First-principles data

At the HSE level, the Ti-Mo-Cu compound Ti4MoCu3 in P4mm, tetragonal shows a lowest optical phonon at the zone centre (negative if imaginary) of 75.15 cm⁻¹. According to HSE, LiCd2InTeSe3 in Cm, monoclinic has a computed band gap of 1.95 eV. At the GGA-PBEsol level, the hafnium molybdenum germanide HfMoGe in Pnma, orthorhombic (+4.5% biaxial strain in the (100) plane) shows a lowest optical phonon at the zone centre (negative if imaginary) of 70.81 cm⁻¹. At the HSE12+SOC level, V2Pd in P4/nmm shows a computed band gap of 0.00 eV. At the r²SCAN level, the ruthenium rhodium gallium germanide RuRhGaGe in F-43m, cubic shows a volume of 13.6 Å³/atom. At the N12-SX level, titanium ditelluride in P63mc, hexagonal shows a computed band gap of 0.00 eV. As measured, TiTe2 (P-3m1) has a band gap of 0 eV (metallic, no gap). At the GGA-PBEsol level, CaGaAlSe2S2 in P21, monoclinic (+1.6% biaxial strain in the (010) plane) (remark: without LO-TO splitting) shows a highest zone-center phonon of 437 cm-1. According to HISS, Y2Sc2Si2N in I4/mmm (on the lattice of Y2Sc2Ge2N) has a density of states within about 0.2 eV of the Fermi level of 0.524 states/eV per atom. According to rVV10, In3Ga3SSe5 in Cm, monoclinic (+1.5% biaxial strain in the (001) plane, other dimensions held) has a computed band gap of 0.19 eV. At the r²SCAN level, Pt5SiP in P4/mmm shows a formation energy of -0.34 eV/atom. According to GGA-PBEsol, the Cr-Ni compound CrNi4 in I4/m, tetragonal has a volume of 10.4 Å³/atom. At the rVV10 level, VWSe3Te in P3m1, trigonal (on the lattice of TaWSe3Te) (remark: without LO-TO splitting) shows a highest zone-center phonon of 308 cm-1. At the optPBE-vdW level, MgTaIrZn in F-43m (remark: without LO-TO splitting) shows a highest zone-center phonon of 294 cm-1. According to BLYP, the Li-Zr-Cu compound LiZrCu4 in F-43m, cubic has a computed band gap of 0.00 eV. According to HISS, ZnGa2S2Te2 in C2, monoclinic (remark: doubtful) has a hole mass (harmonic mean over directions) of 0.308 m_e. According to MS-B86bl, In4AlPSb4 in R3m, rhombohedral (remark: doubtful: it includes the strain energy of another functional's geometry) has a formation energy of -0.09 eV/atom. At the EAM (force field) level, the Ti-Ta-Al compound Ti2TaAl3 in Pmmm, orthorhombic (remark: doubtful: it relaxed to a cell whose proportions differ from the given one's by over 8%; without LO-TO splitting) shows a highest zone-center phonon of 262 cm-1. At the r²SCAN level, the gallium bismuth oxide GaBiO4 in Cmmm, orthorhombic (remark: doubtful: two programs disagree under PBEsol) shows a lowest optical phonon at the zone centre (negative if imaginary) of 96.30 cm⁻¹. At the HSE level, the magnesium gallium bismuth oxide Mg2GaBiO6 in R3, rhombohedral (-4.5% biaxial strain in the (10-10) plane, other dimensions held) shows a computed band gap of 3.38 eV. According to HSE, the yttrium hafnium oxide Y3HfO in Pm-3m, cubic (remark: doubtful: it includes the strain energy of another functional's geometry) has a formation energy of -1.01 eV/atom. According to SevenNet-0 (machine-learned potential), CdMg3S3Se in R3m, rhombohedral (remark: without LO-TO splitting) has a highest zone-center phonon of 335 cm-1. According to GGA-PBEsol, the Mg-Ni-Pd compound Mg2NiPd in Fm-3m, cubic has a volume of 14.7 Å³/atom. According to r²SCAN, Cd2ZnTe3 in Cmc21 has a hole mass (harmonic mean over directions) of 0.267 m_e. According to GGA-PBEsol, wurtzite indium arsenide (-4.5% biaxial strain in the (0001) plane) has a volume of 26.5 Å³/atom. In the lab, unstrained InAs (F-43m) shows a volume of 27.79 Å³/atom (diffraction). At the GGA-PBEsol level, the lanthanum platinum antimonide LaPtSb in F-43m, cubic (remark: doubtful: the gap is so narrow that the bands may be inverted) shows a hole mass (harmonic mean over directions) of 0.071 m_e. At the HSE06+D3 level, TeP2O6F2 in P-3, trigonal (+1% biaxial strain in the (0001) plane) shows a volume of 14.7 Å³/atom. At the r²SCAN+SOC level, Fe2CoGe in P4/mmm (on the lattice of Fe2SiGe) shows a density of states within about 0.2 eV of the Fermi level of 0.736 states/eV per atom, a largest spin moment on one atom of 2.421 μB and a largest orbital moment on one atom, in size of 0.063 μB. At the GLLB-SC level, CdBe3S2Te2 in Pm, monoclinic shows an electron effective mass of 0.26 m_e. According to GGA-PBEsol, the Ti-Ta-Mn-Ru compound TiTaMnRu in Cmm2, orthorhombic has a volume of 14.0 Å³/atom. At the HSE level, the Fe-Ni-Cu compound FeNiCu2 in I-4m2, tetragonal shows a density of states within about 0.2 eV of the Fermi level of 0.183 states/eV per atom, a spin polarisation near the Fermi level of 24.16 % and a largest spin moment on one atom of 3.521 μB. According to HSE, BaSr3Mg2As4 in Cm (+1.5% uniaxial strain along [001], other dimensions held) has a computed smallest direct gap of 1.616 eV. At the r²SCAN level, Sc2PAs in R-3m shows a bulk modulus of 97 GPa.